Benchmark for Cu(OH)F (P21/c)

Volume: measured: 9.87 Å³/atom (diffraction) | calculated: PBE0 9.94 Å³/atom; r2SCANh 8.96 Å³/atom; r2SCAN+U+rVV10 9.62 Å³/atom; r2SCAN+rVV10 9.63 Å³/atom; r²SCAN 9.02 Å³/atom